Simulation summary

Compound, Symmetry, System, experimental value, Theory, Remark, Result
rhombohedral Al5LaSc4, #166, NM calculation, -, DFT-r2SCAN, -, volume per atom 21 Å³ per atom
rhombohedral LaN3Nb, #167, -, -, DFT-r2SCAN, -, net spin moment 0.2 μB per atom
cubic F3TlZn, #221, -, -, r2SCAN+rVV10, -, volume per atom 14 Å³ per atom
LiGaS2, I-42d, -, -, DD-RSH-CAM with spin-orbit coupling, -, calculated excess of the smallest direct bandgap over the fundamental bandgap at the DD-RSH-CAM level 0.00 eV
tetragonal AlInLi2S4, #111, -, -, r2SCAN+rVV10, -, net spin moment 0.0 μB per atom
tetragonal AuCs2Sn, #121, NM calculation, -, DFT-r2SCAN, -, calculated density 4.62 g/cm3; cohesive energy of the solid 2.35 eV/atom
monoclinic GaLiP2Sr, #14, -, -, DFT-PBE, -, net spin moment 0.0 μB per atom
K3Fe2Cl9, P-3m1, -, -, r2SCAN+U+rVV10, -, volume per atom 24 Å³ per atom
Fe3AlO6, R3m, -, -, DFT-r2SCAN, -, calculated density 4.69 g/cm3; cohesive energy of the solid 5.47 eV/atom
Li2CaBeN2, R-3m, -, -, DFT-r2SCAN, -, volume per atom 11 Å³ per atom
orthorhombic Al3La5Ni2, #63, -, -, DFT-r2SCAN, -, volume per atom 26 Å³ per atom
CsPaTe3, Pm-3m, element: Cs, -, "r2SCAN+rVV10, harmonic", -, r2SCAN wavenumber of the lowest Γ-point optical phonon (negative when imaginary) 41 1/cm; r2SCAN maximum zone-center phonon frequency without the nonanalytic correction 151 1/cm; lowest r2SCAN vibrational frequency among modes that double the unit cell (negative for an imaginary mode) -4 1/cm; maximum phonon wavenumber at the r2SCAN level 200 1/cm; wavenumber of the octahedral tilting mode at the r2SCAN level (negative when imaginary) -4 1/cm
FrTlSn2Po6, P1, -, -, DFT-r2SCAN, -, heat of formation -0.3 eV/atom
tetragonal BLiO2, #122, -, BLiO2 (P21/c): optical gap 7.56 eV (vacuum-UV transmission cutoff), DFT-HSE06, -, "calculated smallest direct band-gap energy E_g,dir 9.29 eV"
LaPdP, P-6m2, -, -, DFT-r2SCAN, -, heat of formation -1.4 eV/atom
cubic Mn2O7Pr2, #227, -, -, r2SCAN+U, 4f moments left out, largest local moment 2.80 μ_B; saturation magnetisation μ_0M_s 0.52 T; energy gain of the FM state over the most stable alternative spin configuration 9 meV per magnetic atom
orthorhombic KO3V, #46, -, KO3V (Pbcm): volume 15.87 Å³/atom (diffraction), r2SCAN+rVV10, -, volume per atom 16 Å³ per atom
tetragonal Ba4CrO5, #129, -, -, r2SCAN+U, -, heat of formation -2.6 eV/atom
MnInCrS4, Imma, -, -, DFT-r2SCAN, -, largest local moment 4.16 μ_B; saturation magnetisation μ_0M_s 0.00 T; energy gain of the FM state over the most stable alternative spin configuration -12 meV per magnetic atom
monoclinic Cl5MoN10Tc, #6, -, -, DFT-r2SCAN, -, heat of formation -0.4 eV/atom
monoclinic MgS3TeZn3, #8, -, -, DFT-HSE06, -, calculated band gap 2.9 eV
tetragonal CdSe4SnTl2, #125, -, -, r2SCAN+rVV10, -, volume per atom 28 Å³ per atom
tetragonal AsGa2MnNa, #129, -, -, DFT-PBE, -, net spin moment 0.0 μB per atom
orthorhombic GeTe4Zr, #36, -, -, r2SCAN+rVV10, -, net spin moment 0.0 μB per atom